- Ca2CuO3 (Immm): r2SCAN+U+rVV10 largest atomic magnetic moment 0.55 μB, magnetization 0.00 T, energy of the lowest non-ferromagnetic order relative to the ferromagnetic state -178.5 meV per magnetic atom; vs experimental value: ordered moment = 0.09 μB (quasi one-dimensional corner-sharing Cu-O chain structure, single crystal, for Cu, zero-field muon spin relaxation)
- HgZn3Sb8 (P21), temperature: 600, bands: hse06, carriers: holes, doping: 19: r2SCAN's bands fitted to HSE06's (with spin-orbit coupling) input bandgap (HSE06+SOC) 0.93 eV
- rhombohedral AsGaSZn (R3m, #160): r2SCAN rigidity modulus 42 GPa, Young modulus 106 GPa
- cubic AgLiSc$_2$ (F$\bar{4}$3m, #216): r2SCAN net magnetization 0.00 Bohr magnetons per atom